Li2CdSnS4 (space group Pmn21), +3.6% biaxial strain in the (001) plane, other dimensions held; PBEsol; low-frequency dielectric constant: 8.5
Ag2 Mg1 S4 Si1 (space group I-42m, tetragonal); MACE-MPA-0 (machine-learned potential); V/N: 22.3 Å³/atom
Mo1 Nb3 S8 (space group Pmm2, orthorhombic), uniaxially strained by -1% along [001]; vdW-DF-C09; E_strain: 1.078 meV per atom; uniaxial stress (tension positive): -1.716 GPa
Cd3 Se1 Te2 (space group Imm2, orthorhombic); PET-MAD-S 1.6 (machine-learned potential); V/N: 33.0 Å³/atom
WMoS2Se2 (space group Pm); PBE+D3(BJ); bulk modulus B: 61 GPa
Hf2 N4 Ti1 Zr1 (space group Cm, monoclinic); LDA; V/N: 10.8 Å³/atom
Mg2 Pb1 (space group P-3m1, trigonal); PBEsol; V/N: 25.0 Å³/atom; vs measured: Mg2 Pb1 (Fm-3m): volume 26.38 Å³/atom (293 K, diffraction)
Hg3 S2 Se1 (space group P3m1, trigonal); PET-MAD-S 1.6+D3(BJ) (machine-learned potential); formation energy: -0.25 eV per atom
In2GaAlN4 (space group Cm), +1% biaxial strain in the (001) plane; PBE; E_strain: 2.030 meV per atom; average in-plane stress (σxx + σyy)/2 (tensile > 0): 2.499 GPa
Ga4 Ru3 (space group C2/m, monoclinic), +1% biaxial strain in (100), no Poisson relaxation; PBEsol; electronic density of states near the Fermi level (within about 0.2 eV): 0.767 states/eV per atom; E_strain: 3.088 meV per atom; average in-plane stress (σxx + σyy)/2 (tensile > 0): 2.871 GPa
Ca1 H4 O4 Zn1, two-dimensional crystal, biaxial strain ε∥ = -1%; PBE; theoretical energy band gap: 2.83 eV
Be1 Na2 O4 Si1 (space group Pc, monoclinic); MACE-MPA-0 (machine-learned potential); formation energy: -2.59 eV per atom
body-centered tetragonal In; PBEsol; V/N: 25.5 Å³/atom; vs measured: volume 25.49 Å³/atom (diffraction)
Heusler MnCo2Sb; MACE-MPA-0 (machine-learned potential); V/N: 13.5 Å³/atom
O3 Sc2 (space group Ia-3, cubic), with the lattice vectors of In2O3; r²SCAN; harmonic mean of the directional hole effective masses: 1.523 m₀
Cd1 S1 Se1 Zn1 (space group P3m1, trigonal), biaxially strained by +3% in the (11-20) plane; Stillinger-Weber (force field); E_strain: 16.27 meV per atom; average in-plane stress (σxx + σyy)/2 (tensile > 0): 3.527 GPa
O5 Sb1 Ta1 (space group I4mm, tetragonal), at a pressure of 7.5 GPa; PET-OMAD-S (machine-learned potential); V/N: 17.3 Å³/atom
Al1 Sb1 Zn6 (space group R-3m, rhombohedral); PBE; electronic density of states near the Fermi level (within about 0.2 eV): 0.349 states/eV per atom
Sr2ZrTiO6 (space group P4/mmm); MACE-MPA-0 (machine-learned potential); bulk modulus B: 161 GPa
As (space group Pm-3m, cubic); PBE; V/N: 20.5 Å³/atom; vs measured: As (R-3m): volume 21.33 Å³/atom (78 K, diffraction)
C1 Hf1 N2 V2 (space group P3m1, trigonal); MACE-MPA-0 (machine-learned potential); bulk modulus B: 266 GPa
B1 Mo3 (space group Cmcm, orthorhombic); MACE-MPA-0 (machine-learned potential); formation energy: -0.20 eV per atom
Pt3 Se8 Ti1 (space group C2/m, monoclinic), biaxially strained by -2.4% in the (100) plane; r2SCAN+D3(BJ); longest Ti bond length in the first coordination shell: 2.561 Å; lattice strain Δd/d0 of the (100) planes: 4.909 %
GaAlPSb (space group Pmm2); PBE0@PBE (remark: doubtful: the step to a band edge, which was taken from another method's bands, may not hold here); theoretical minimum direct band gap: 1.665 eV